Simulation summary

cubic HfPd3 in Pm-3m by LAK -> volume 17 Å³/atom; vs experimental value: HfPd3 (P63/mmc): volume = 15.57 Å³/atom (diffraction)
Pb5CdSn2Te8 in Cm by N12 -> volume 33 Å³/atom
tetragonal Nb5WCo4 in P4/mmm by vdW-DF3-opt1 -> volume 14 Å³/atom
trigonal Zr3Se2Te4 in P-3m1, -0.75% biaxial strain in the (0001) plane by r2SCAN+rVV10 -> volume 29 Å³/atom